Within DFT (PBE), 2D layered cesium antimony iodide ((0001) biaxial strain, ε = +0.8%) (remark: without LO-TO splitting) is found to have a highest zone-center phonon frequency of 157 cm⁻¹. When unstrained Cs3Sb2I9 (layered polymorph, P-3m1) is measured, the highest zone-centre phonon is 166.3 cm⁻¹ (powder, 300 K, Raman spectroscopy). Within DFT (PBEsol), rhombohedral BInPSb in #160 (remark: without LO-TO splitting) is found to have a highest zone-center phonon frequency of 681 cm⁻¹. marcasite iron disulfide was studied in r2SCAN meta-GGA (remark: without LO-TO splitting), where its highest zone-center phonon frequency equals 457 cm⁻¹. Experiment gives it a highest zone-centre phonon of 455 cm⁻¹ (Raman scattering). Within DFT-LDA, orthorhombic CsO (cesium peroxide) in #71 (remark: without LO-TO splitting) is found to have a highest zone-center phonon frequency of 856 cm⁻¹. When it is measured, the highest zone-centre phonon is 742 cm⁻¹ (by Raman scattering). Within PBE+D3(BJ), trigonal GaO3Sc in #156 (remark: without LO-TO splitting) is found to have a highest zone-center phonon frequency of 709 cm⁻¹. orthorhombic Al4AsP3 in #38 ((001) biaxial strain, ε = +2%) was studied in DFT (PBE) (remark: without LO-TO splitting), where its highest zone-center phonon frequency equals 407 cm⁻¹. Within GFN1-xTB (tight binding), Ru (ruthenium) ((0001) biaxial strain, ε = +1.5%) (remark: without LO-TO splitting) is found to have a highest zone-center phonon frequency of 199 cm⁻¹. Within PET-OMAD-S (machine-learned potential), B2 nickel monoaluminide (-1% [111] uniaxial strain) (remark: without LO-TO splitting) is found to have a highest zone-center phonon frequency of 313 cm⁻¹. tetragonal GaInMg in #119 was studied in PET-MAD-S 1.6 (machine-learned potential) (remark: without LO-TO splitting), where its highest zone-center phonon frequency equals 235 cm⁻¹. cubic BaB6 (barium hexaboride) in #221 ((110) in-plane biaxial strain of -3.6%, no out-of-plane cell relaxation) was studied in PET-OMAD-S+D3(BJ) (machine-learned potential) (remark: without LO-TO splitting), where its highest zone-center phonon frequency equals 1257 cm⁻¹. tetragonal yttrium phosphate ([100]–[001] shear strain: +4.5%) was studied in DFT (PBEsol) (remark: without LO-TO splitting), where its highest zone-center phonon frequency equals 1040 cm⁻¹. When unstrained YPO4 (I41/amd) is measured, the highest zone-centre phonon is 1058 cm⁻¹ (Raman). orthorhombic Ag2AuZn in #25 was studied in PET-OMat-S (machine-learned potential) (remark: without LO-TO splitting), where its highest zone-center phonon frequency equals 173 cm⁻¹. Within PBEsol+D3(BJ), hexagonal Cd2SSe in #187 ((0001) biaxial strain, ε = +2.4%) (remark: without LO-TO splitting) is found to have a highest zone-center phonon frequency of 215 cm⁻¹. Within SevenNet-l3i5 (machine-learned potential), orthorhombic barium titanate ((100) biaxial strain, ε = -2.4%) (remark: without LO-TO splitting) is found to have a highest zone-center phonon frequency of 522 cm⁻¹. Experimentally, unstrained BaTiO3 (Amm2) has a highest zone-centre phonon of 532 cm⁻¹ (Raman scattering). BiSbSeTe2 in R3m (+3.6% biaxial strain in the (0001) plane) was studied in PBE+D3(BJ) (remark: without LO-TO splitting), where its highest zone-center phonon frequency equals 157 cm⁻¹. Within DFT-LDA, SnS in P-6m2 (remark: without LO-TO splitting) is found to have a highest zone-center phonon frequency of 145 cm⁻¹. Within SevenNet-0 (machine-learned potential), rhombohedral Al4Ni2RhRu in #166 (remark: without LO-TO splitting) is found to have a highest zone-center phonon frequency of 281 cm⁻¹. Within PET-OMat-S (machine-learned potential), Pd4GeSi in P-6m2 (remark: without LO-TO splitting) is found to have a highest zone-center phonon frequency of 288 cm⁻¹. rhombohedral antimony ((0001) biaxial strain, ε = -1%) was studied in PET-OMAD-S (machine-learned potential) (remark: without LO-TO splitting), where its highest zone-center phonon frequency equals 137 cm⁻¹. In experiments on unstrained Sb (R-3m), the highest zone-centre phonon is 155.8 cm⁻¹ (single crystal, 7 K, femtosecond pump-probe reflectivity). Within MACE-MPA-0 (machine-learned potential), trigonal SeTeZn2 in #156 (remark: without LO-TO splitting) is found to have a highest zone-center phonon frequency of 189 cm⁻¹. CdHgSSe in P3m1 (+1.5% uniaxial strain along [11-20], other dimensions held) was studied in PET-OMat-S (machine-learned potential) (remark: without LO-TO splitting), where its highest zone-center phonon frequency equals 226 cm⁻¹. rhombohedral MgO6Sn2Zn in #146 was studied in SevenNet-l3i5 (machine-learned potential) (remark: without LO-TO splitting), where its highest zone-center phonon frequency equals 597 cm⁻¹. Within DFT (PBE), hexagonal sodium antimonide ((0001) biaxial strain, ε = +1.6%) (remark: without LO-TO splitting) is found to have a highest zone-center phonon frequency of 194 cm⁻¹. An ultrathin sheet of Ge2SSe (in-plane strain: +0.5%, biaxial) was studied in DFT (PBE) (remark: doubtful: it relaxed to a cell whose proportions differ from the given one's by over 8%; without LO-TO splitting), where its highest zone-center phonon frequency equals 300 cm⁻¹.